According to SCAN, orthorhombic BaSb2 (space group Cmmm) (remark: doubtful: it includes the strain energy of another functional's geometry) has an enthalpy of formation of -0.75 eV/atom.
At the rev-vdW-DF2 level, rhombohedral ordered Hf0.5Zr0.5Se2 (space group R-3m) (at p = 6 GPa) shows a near-Fermi-level density of states (DOS, window half-width ≈ 0.2 eV) of 0.336 states/eV per atom.
According to PET-OMat-S (machine-learned potential), a two-dimensional crystal of antimony tritelluride (uniaxial ε = +0.8% along the shortest lattice translation) has a lowest zone-center optical phonon frequency (negative if imaginary) of 44.49 cm-1.
At the GGA-PBEsol level, orthorhombic Ti2CoNiSi2 (space group Amm2) ((010) plane strained biaxially by -3%) shows a distance from Co to its farthest first-shell neighbor of 2.897 Å and a strain perpendicular to the (010) plane of 2.668 %.
According to GGA-PBE, orthorhombic LiGeNbO5 (space group Pnma) (uniaxial [100] strain of -1%) has a calculated VBM–CBM gap of 3.50 eV.
According to GGA-PBE, cubic Co2VSi (space group Fm-3m) has a calculated density of 7.171 g cm⁻³, a ⟨dNN⟩ of 2.456 Å, an a of 5.671 Å and an average nearest-neighbor distance at the 8-coordinate V site of 2.456 Å. In the lab, Co2VSi (Fm-3m) shows a = 5.65 Å (polycrystal, 295 K, X-ray diffraction).
At the LDA level, a sheet of TiSSe (remark: doubtful) shows a valence band maximum below the vacuum level of 6.38 eV.
According to GGA-PBEsol, tetragonal LaFeSi (space group P4/nmm) has an a of 4.046 Å, a unit cell dimension c of 7.024 Å, a calculated density of 6.437 g cm⁻³, a ⟨dNN⟩ of 2.530 Å, a minimum first-shell distance around La of 2.985 Å and a distance from La to its farthest first-shell neighbor of 3.296 Å. In experiments on it, a = 4.062, c = 7.179 Å (PbFCl type).
According to vdW-DF, TlInS3 (space group R3m) has an atomic volume of 25.8 Å3/atom.
According to SevenNet-0 (machine-learned potential), tetragonal KAg2AsO4 (space group I-42m) (uniaxial [110] strain of +1.5%) has an atomic volume of 16.3 Å3/atom. When unstrained KAg2AsO4 (I-42m) is measured, the volume is 15.42 Å³/atom (293 K, diffraction).
According to optB86b-vdW, monoclinic ReGe2 (space group C2/m) has an enthalpy of formation of -0.01 eV/atom. As measured, ReGe2 (phase not stated) has a formation enthalpy of -8.37 kJ/mol, or -0.0289 eV/atom (vapor-tension measurements).
At the GGA-PBEsol level, trigonal ordered ZnS0.5Te0.5 (space group P3m1) shows a modulus of rigidity (Hill average) of 26.88 GPa, a Hill-averaged Young's modulus of 70.15 GPa, a C11 of 96.96 GPa, a C12 of 42.84 GPa and a C13 of 34.74 GPa.
According to LDA, tetragonal SnSi2 (space group I-4m2) ((001) plane strained biaxially by -2.25%) has an energy relative to the unstrained structure of 10.44 meV per atom and an avg. in-plane stress (+ = tension) of -3.240 GPa.
At the GGA-PBEsol level, CsCl-type YMg shows a near-Fermi-level density of states (DOS, window half-width ≈ 0.2 eV) of 1.238 states/eV per atom, a mean Fermi velocity ⟨vF⟩ of 2.921 10⁵ m/s, a Drude plasma energy ħω_p averaged over directions of 3.782 eV and a ⟨ρλ⟩ (orientational average) of 11.20 10⁻¹⁶ Ω m².
According to PBE+D3(BJ), monoclinic VPtS2Se2 (space group C2/m) (under uniaxial strain of +3% in the [001] direction, other dimensions fixed) has a magnetic moment per atom of 0.20 μB per atom.
At the r²SCAN level, zinc blende Si0.5Ge0.5 shows a B0 of 86 GPa.
According to PET-OMat-S (machine-learned potential), tetragonal Co3Pt2Mn2 (space group I4/mmm) has a C44 of 142.2 GPa, a ν_VRH of 0.251, a polycrystalline longitudinal sound velocity of 5.089 km s⁻¹, a transverse acoustic velocity vT in polycrystalline form of 2.935 km s⁻¹ and a θD from elastic constants of 421.2 K.
According to PET-OMat-S (machine-learned potential), TaNbCo4 (space group P-6m2) has an atomic volume of 12.7 Å3/atom.
At the GGA-PBE level, Ag9InBi2 (space group P-6m2) shows a near-Fermi-level density of states (DOS, window half-width ≈ 0.4 eV) of 0.323 states/eV per atom.
At the GGA-PBEsol level, cubic Co3Au (space group Pm-3m) shows an atomic volume of 12.1 Å3/atom.
According to PBEsol+SOC, hcp elemental tantalum (space group P6_3/mmc) has a near-Fermi-level density of states (DOS, window half-width ≈ 0.2 eV) of 1.347 states/eV per atom and a mean Fermi velocity ⟨vF⟩ of 4.490 10⁵ m/s.
According to GGA-PBE, YGaAl2O6 (space group R32) has an atomic volume of 10.0 Å3/atom.
At the GGA-PBE level, orthorhombic AlGa2P2As (space group Imm2) shows an atomic volume of 21.7 Å3/atom.
At the rSCAN level, PtNiCu6 (space group P4/mmm) shows a near-Fermi-level density of states (DOS, window half-width ≈ 0.2 eV) of 0.466 states/eV per atom.
According to r²SCAN, SnBiSbSe4 (space group R3m) (+2% uniaxial strain along [0001], other dimensions held) has a near-Fermi-level density of states (DOS, window half-width ≈ 0.2 eV) of 0.392 states/eV per atom, an energy relative to the unstrained structure of 0.981 meV per atom and a uniaxial stress σ (positive in tension) of 0.540 GPa.
According to GGA-PBE, Ga2AlSb3 (space group Imm2) (+2.4% biaxial strain in the (001) plane) has an energy relative to the unstrained structure of 7.602 meV per atom and an avg. in-plane stress (+ = tension) of 1.663 GPa.
According to GGA-PBEsol, orthorhombic ordered Na0.5Li0.5FeF3 (space group Amm2) (uniaxial [100] strain of -1%) has a magnetic moment per atom of 0.80 μB per atom.
At the GGA-PBE level, rhombohedral CdSiN2 (space group R3m) (at p = 8 GPa) shows a lowest zone-center optical phonon frequency (negative if imaginary) of 109.2 cm-1.
At the GGA-PBEsol level, orthorhombic HfNb5N6 (space group Cmmm) shows a calculated VBM–CBM gap of 0.00 eV.
According to r²SCAN, cubic ordered Ba0.5Sr0.5TiO3 (space group Fm-3m) has a calculated VBM–CBM gap of 2.19 eV. Experimentally, Ba0.5Sr0.5TiO3 (alloy, Pm-3m) has an optical gap of 3.96 eV (film).
At the MACE-MPA-0 (machine-learned potential) level, trigonal RuCo2Si6 (space group P-3m1) shows an atomic volume of 13.7 Å3/atom.
At the GGA-PBE level, tetragonal LuNi9Hg2 (space group P4/mbm) shows an a of 8.200 Å and a unit cell dimension c of 4.829 Å.